Task: estimate the DFT (PBEsol) result for tetragonal Ta5AgIn4 (P4/mmm) (at 4 GPa).
Answer: volume per atom 18.0 Å3/atom

Q: What does SCAN+rVV10 give for monoclinic Ga2AlPSe3 (Cm) (on the lattice of Ga2AlAsSe3)?
A: The computed bandgap is 0.62 eV.

Q: What does MACE-MPA-0 (machine-learned potential) give for rhombohedral ScSbY2O6 (R3)?
A: The volume per atom is 14.2 Å3/atom.

Task: estimate the SOGGA result for Mg5ZnS2Te4 (P3m1).
Answer: computed bandgap 1.51 eV

Q: What does HSE06 hybrid DFT give for Sr2YNbO6 (P21/c) (at 8 GPa)?
A: The computed lowest direct band-gap energy E_dir is 5.063 eV.
Experiment gives Sr2YNbO6 (P21/c) at ambient pressure a band gap of 3.9 eV (powder, diffuse reflectance).

Task: estimate the r2SCAN meta-GGA result for trigonal RbFeO6I (P312) (at 10 GPa).
Answer: net magnetization 0.22 μB per atom

Q: What does HSE06 hybrid DFT give for trigonal barium disilicide (P-3m1) (-0.75% biaxial strain in the (11-20) plane)?
A: The electronic DOS in a window of about ±0.2 eV centered on the Fermi energy is 0.218 states/eV per atom and the avg. Fermi velocity vF is 6.777 10⁵ m/s.

Task: estimate the TASK result for pyrite-type platinum pernitride (+1.6% biaxial strain in the (001) plane, other dimensions held) (remark: doubtful).
Answer: harmonic mean of the directional hole effective masses 0.217 mₑ

Task: estimate the DFT (PBEsol) result for Na2AgAsS4 (I-4).
Answer: CBM effective mass 0.33 mₑ

Task: estimate the PET-MAD-S 1.6+D3(BJ) (machine-learned potential) result for KNaBeGeBr6 (R3).
Answer: Hill shear modulus 3.44 GPa, polycrystalline Young's modulus (Hill) 9.52 GPa, C11 22.00 GPa, C12 12.61 GPa, C13 10.25 GPa and C33 15.74 GPa

Task: estimate the PBEsol+U result for MnNF (Pmn21).
Answer: highest spin magnetic moment among all atomic sites 2.859 μB

Task: estimate the HSE06 hybrid DFT result for tetragonal Ga2Se2Te (I4_1md) (+1% biaxial strain in the (100) plane).
Answer: computed lowest direct band-gap energy E_dir 2.581 eV, harmonic mean of the directional hole effective masses 0.519 mₑ, total energy per atom referenced to zero strain 0.761 meV atom⁻¹ and average in-plane stress (tensile positive) 0.538 GPa

Task: estimate the r2SCAN meta-GGA result for trigonal Na2Nb2Se3S (P3m1).
Answer: lowest Γ-point phonon frequency excluding acoustic modes (imaginary reported as negative) 45.15 cm^-1

Q: What does LDA+SOC give for tetragonal PuPd2Si2 (I4/mmm)?
A: The net magnetization is 0.00 μB per atom.

Q: What does PET-OMAD-S (machine-learned potential) give for rhombohedral Na2Sb2SeS3 (R-3m)?
A: The Hill shear modulus is 23.62 GPa, the polycrystalline Young's modulus (Hill) is 59.17 GPa, the highest Gamma-point phonon wavenumber of the calculated cell is 241.4 cm^-1, the ν_VRH is 0.253, the polycrystalline longitudinal sound velocity is 4.140 km s⁻¹ and the transverse wave speed cT in a polycrystalline solid is 2.381 km s⁻¹.

Task: estimate the r2SCAN meta-GGA result for NiGe2 (Cmce) (+2.25% shear strain between [100] and [010]).
Answer: computed bandgap 0.00 eV

Q: What does vdW-DF-C09 give for monoclinic tetrafluorosilane (C2/c)?
A: The CBM effective mass is 1.21 mₑ.

Q: What does rev-vdW-DF2 give for PF3 (P63) (at 3 GPa) (remark: doubtful)?
A: The CBM effective mass is 1.77 mₑ.

Task: estimate the DFT-LDA result for tetragonal Fe2CoAlC (P4/mmm) (remark: doubtful).
Answer: formation enthalpy -0.33 eV atom⁻¹

Task: estimate the HSE06 hybrid DFT result for ZnCdHg4S2Se4 (Cm).
Answer: computed bandgap 0.70 eV

Q: What does r2SCAN meta-GGA give for monoclinic Hg2Mg2S3Te (Cm)?
A: The a is 13.87 Å, the unit-cell parameter b is 4.250 Å, the unit-cell parameter c is 7.362 Å, the density ρ is 5.239 g/cm3, the average distance from each atom to its closest neighbor is 2.514 Å and the lattice parameter β (conventional cell) is 100.4 °.

Q: What does HSE06 hybrid DFT give for palmierite-type Ba3Nb2O8 (R-3m)?
A: The CBM effective mass is 0.43 mₑ.

Q: What does PET-MAD-S 1.6 (machine-learned potential) give for triclinic CdHg5S2Se4 (P1)?
A: The formation enthalpy is -0.34 eV atom⁻¹.

Q: What does DFT (PBEsol) give for orthorhombic FeCu2 (Fmmm) (+0.75% biaxial strain in the (001) plane) (remark: not the ground state)?
A: The distance from copper to the furthest atom in its first coordination sphere is 2.552 Å and the strain perpendicular to the (001) plane is -1.014 %.